HfSn3O8 (space group P-4m2, tetragonal)
functional: AM05
cell volume per atom: 11.3 Å3/atom

MnCoF4 (space group Cmm2, orthorhombic), -0.8% uniaxial strain along [010]
functional: MACE-MPA-0 (machine-learned potential)
cell volume per atom: 13.2 Å3/atom

MoSi7C8 (space group R3m, rhombohedral), at 6 GPa
functional: GFN1-xTB (tight binding)
cell volume per atom: 11.3 Å3/atom

TiO2-II (space group Pbcn), +0.5% uniaxial strain along [001]
functional: vdW-DF-C09
cell volume per atom: 10.2 Å3/atom
experimental value: unstrained TiO2 (P42/mnm): volume = 10.40 Å³/atom (diffraction)

HfTaW4 (space group F-43m, cubic)
functional: GGA-PBE
cell volume per atom: 18.0 Å3/atom

C (space group P43212)
functional: MACE-MPA-0 (machine-learned potential)
cell volume per atom: 5.5 Å3/atom
experimental value: C (Fd-3m): volume = 5.67 Å³/atom (diffraction)

TiTaSi4 (space group F222, orthorhombic), at 12 GPa
functional: GGA-PBE
cell volume per atom: 13.5 Å3/atom

WC2 (space group P6222, hexagonal)
functional: MACE-MPA-0 (machine-learned potential)
cell volume per atom: 8.4 Å3/atom

Mg3CTe (space group Pm-3m, cubic), -0.8% biaxial strain in the (001) plane
functional: PET-OMat-S (machine-learned potential)
cell volume per atom: 18.0 Å3/atom

Ag3BO3 (space group R32, rhombohedral)
functional: WC
cell volume per atom: 12.8 Å3/atom
experimental value: volume = 13.59 Å³/atom (diffraction)

HfZr3S8 (space group C2/m, monoclinic)
functional: r²SCAN
cell volume per atom: 20.3 Å3/atom

L12 Au3Ni (space group Pm-3m), at 6 GPa
functional: PET-OMat-S (machine-learned potential)
cell volume per atom: 15.6 Å3/atom